Calculated properties

Zn2RuSc (space group I4/mmm, tetragonal) by GGA-PBEsol → atomic volume 14.7 Å3/atom
NiTaSi (space group F-43m, cubic), at 10 GPa by MACE-MPA-0 (machine-learned potential) → atomic volume 14.3 Å3/atom
beta-cristobalite SiO2 (space group I-42d, tetragonal) by GGA-PBEsol → atomic volume 15.1 Å3/atom [measured: SiO2 (P3221): volume = 12.56 Å³/atom (diffraction)]
ScLiSeTe (space group R3m, rhombohedral) by r²SCAN → atomic volume 23.3 Å3/atom
AuAsO4 (space group C2/c, monoclinic) by GGA-PBEsol (remark: doubtful: it relaxed to a cell whose proportions differ from the given one's by over 8%) → atomic volume 15.7 Å3/atom
As2Sb2S3 (space group R-3m) by rVV10 → atomic volume 24.3 Å3/atom
Cu2V3 (space group I4/mmm, tetragonal) by LDA → atomic volume 12.0 Å3/atom
NbTaAu2Ag4Se4S4 (space group Pmm2, orthorhombic) by r²SCAN+SOC → atomic volume 28.0 Å3/atom
NiCoZr2 (space group P21/m, monoclinic) by r²SCAN → atomic volume 16.3 Å3/atom
FeB-type TiSi (space group Pnma), -0.5% biaxial strain in the (001) plane by MACE-MPA-0 (machine-learned potential) → atomic volume 14.6 Å3/atom
VRh2 (space group Cmcm) by r²SCAN → atomic volume 13.5 Å3/atom
FrFeF6 (space group R-3) by HSE → atomic volume 19.2 Å3/atom
PdNb2Ti3 (space group P4/mmm, tetragonal) by GGA-PBEsol → atomic volume 16.2 Å3/atom
TiZrBa2S6 (space group Fm-3m, cubic) by TM → atomic volume 23.5 Å3/atom
ZrHfAl4N4 (space group P2/m, monoclinic) by r²SCAN+rVV10 → atomic volume 11.4 Å3/atom
TiNb6In (space group Pm-3) by GGA-PBEsol → atomic volume 17.8 Å3/atom
CuGeAsTe (space group R3m, rhombohedral) by HSE → atomic volume 24.6 Å3/atom
Zr2SiGeO8 (space group I-4m2, tetragonal), +2% biaxial strain in the (110) plane by rigid-ion Morse (force field) → atomic volume 11.6 Å3/atom
ZnPtZr4 (space group Cmmm, orthorhombic) by BLYP → atomic volume 21.1 Å3/atom
Ti3SnC (space group Pm-3m) by GAM → atomic volume 15.1 Å3/atom
Sr2H4Se3S (space group Cm, monoclinic) by HSE06+D3(BJ) → atomic volume 22.6 Å3/atom
Al6Pt4RhNi (space group I4/mmm, tetragonal) by BEEF-vdW → atomic volume 14.4 Å3/atom
In4Se3S (space group Pm, monoclinic) by HSE06+D3(BJ) → atomic volume 27.6 Å3/atom
CdCu2GeTe4 (space group I-42m, tetragonal), at 0.5 GPa by r²SCAN+rVV10 → atomic volume 27.9 Å3/atom
ZnHg2SeTe2 (space group Imm2, orthorhombic) by PET-OMAD-S (machine-learned potential) → atomic volume 30.2 Å3/atom
In4P3As (space group P3m1, trigonal) by GFN1-xTB (tight binding) → atomic volume 27.0 Å3/atom
TiOsIrAl (space group F-43m) by GGA-PBEsol → atomic volume 13.9 Å3/atom
GaInCuAuTe3Se (space group P1, triclinic) by GGA-PBEsol → atomic volume 28.1 Å3/atom
Cu2AgAsTe4 (space group Pmn21, orthorhombic) by r²SCAN → atomic volume 28.0 Å3/atom
Al2Cu2SeSTe2 (space group C2, monoclinic) by MACE-MPA-0+D3(BJ) (machine-learned potential) → atomic volume 23.2 Å3/atom
Sr2CuZn (space group R3m) by r²SCAN+D3(BJ) → atomic volume 31.9 Å3/atom
Bi2In5Cs (space group P3m1, trigonal) by r²SCAN → atomic volume 36.8 Å3/atom